Simulation summary

Calculations on VGe₂Sb in R3m (biaxial ε_∥ = -1.6%, (0001) plane) with PBE yield a calculated band gap of 0.00 eV.

With LAK, we obtain for a sheet of HfS2 an EA of 4.91 eV.

Calculations on Fe2PtNi in Pmm2 with PET-OMat-S (machine-learned potential) yield a lowest optical-branch frequency at the BZ center (negative for an imaginary mode) of 102.7 cm-1.

Calculations on WSSe in R3m with PBE+D3(BJ) yield a formation energy from the elements of -0.74 eV/atom.

With PBEsol, we obtain for Sn₂SSe in Imma (remark: doubtful: it includes the strain energy of another functional's geometry) an E − E(R-3m ordering) of 5.620 meV atom⁻¹.

Calculations on CoPdGe₂ in P2₁ with r2SCAN yield an electronic DOS in a window of about ±0.2 eV centered on the Fermi energy of 0.470 states/eV per atom.

With HSE06@PBE, we obtain for polar orthorhombic zirconium oxide (biaxial ε_∥ = -3%, (001) plane) a calculated minimum direct energy gap of 5.824 eV. Measurements on unstrained ZrO2 (monoclinic, P21/c) find a smallest direct gap of 5.3 eV (electron energy loss spectroscopy).

With HSE06@PBE, we obtain for Zn2Ge2AsP3 in C2 (at 3 GPa) a calculated minimum direct energy gap of 1.907 eV.

Calculations on PdNiSn2 in P-3m1 with PBE yield a lattice constant a of 4.055 Å, a cell parameter along the c axis of 5.349 Å, a theoretical density of 8.776 g/cc and an average nearest-neighbour interatomic distance of 2.647 Å.

With MEAM (force field), we obtain for CSi₇ in R3 a volume per atom of 15.6 Å³/atom.

With LDA, we obtain for Si3Sn in P-4m2 a lowest optical-branch frequency at the BZ center (negative for an imaginary mode) of 89.91 cm-1.

With r2SCAN+D3(BJ), we obtain for a sheet of ScAsSe2Te a lowest optical-branch frequency at the BZ center (negative for an imaginary mode) of 41.22 cm-1.

Calculations on Sc3Al2N5 in R-3m (+1.5% uniaxial strain along [11-20]) with PET-OMat-S (machine-learned potential) yield a volume per atom of 10.4 Å³/atom.

Calculations on Ti2Nb2VN5 in R3m (+1.5% biaxial strain in the (0001) plane) with PBEsol yield a calculated band gap of 0.00 eV.

With r2SCAN+rVV10, we obtain for trigonal elemental selenium in P3₂21 (uniaxial ε_[11-20] = -2.25%, ε_⊥ = 0) a m_e* of 0.19 m_0.

Calculations on PdNi₆ in Immm (biaxial ε_∥ = +0.8%, (010) plane) with PBEsol yield a longest Ni–X distance (X = first-shell neighbor) of 2.837 Å and an ε_⊥ (normal to the (010) plane) of -1.071 %.

Calculations on SrBaRhO₄ in I4mm with SCAN (remark: doubtful) yield a net spin moment of 0.00 μB/atom.

Calculations on MgB₂TiO₆ in R-3 with LDA yield a formation energy from the elements of -2.96 eV/atom.

Calculations on L12 FeNi₃ in Pm-3m (uniaxial ε_[001] = +1.5%, ε_⊥ = 0) with EAM (force field) yield a total energy per atom referenced to zero strain of 2.817 meV atom⁻¹ and a uniaxial stress σ (positive in tension) of 5.607 GPa.

With PET-OMat-S (machine-learned potential), we obtain for KLi₂BN₂ in I4/mmm a formation energy from the elements of -0.77 eV/atom.

With PBE, we obtain for Y₂Mn₆Fe₁₁ in R-3m a volume per atom of 12.8 Å³/atom.

With PET-MAD-S 1.6+D3(BJ) (machine-learned potential), we obtain for HgZn₃S₄ in P3m1 a volume per atom of 20.7 Å³/atom.

With GLLB-SC, we obtain for TiSn₃S₇Te in R3m a direction-averaged hole mass m_h (harmonic mean) of 0.860 m_0.

Calculations on β-YDS with PBE+D2 yield a calculated minimum direct energy gap of 4.957 eV.